Simulation summary

1. Ge₂Si (I4₁/amd, tetragonal): DFT (PBEsol) θ_D from the mean sound velocity 415.8 K
2. Y₄PS₃ (Pm-3m, cubic): PET-OMAD-S (machine-learned potential) polycrystalline shear modulus in the Voigt-Reuss-Hill approximation 45.90 GPa, VRH Young's modulus 117.9 GPa, frequency of the highest optical mode at Γ in the computed cell 310.9 cm⁻¹, excess enthalpy over a mechanical mixture of Fm-3m YS and Fm-3m YP -34.95 meV atom⁻¹, Hill-averaged Poisson ratio 0.284, polycrystalline longitudinal sound velocity 5.616 km/s
3. CdI2-type PdTe₂, under 2 GPa pressure: DFT (PBEsol) mean density of states in a window of roughly ±0.2 eV centred on E_F 0.477 states/eV per atom, Fermi-surface average of v_F 6.927 10⁵ m/s, direction-averaged ω_p 6.028 eV, ω_p (basal plane) 6.186 eV, free-carrier plasma energy in the c direction 5.699 eV, direction-averaged ρλ 12.14 10⁻¹⁶ Ω m² [experiment: PdTe2 (P-3m1) at ambient pressure: plasma energy = 4.5 eV (in the basal plane, 10 K, infrared reflectivity); PdTe2 (P-3m1): plasma energy = 4.5 eV (roughly, in the basal plane, at a low temperature, from the optical conductivity's spectral weight, on a single crystal)]
4. cubic CdF₂: DFT (PBEsol) mean atomic volume 13.1 Å^3/atom [experiment: volume = 13.03 Å³/atom (diffraction)]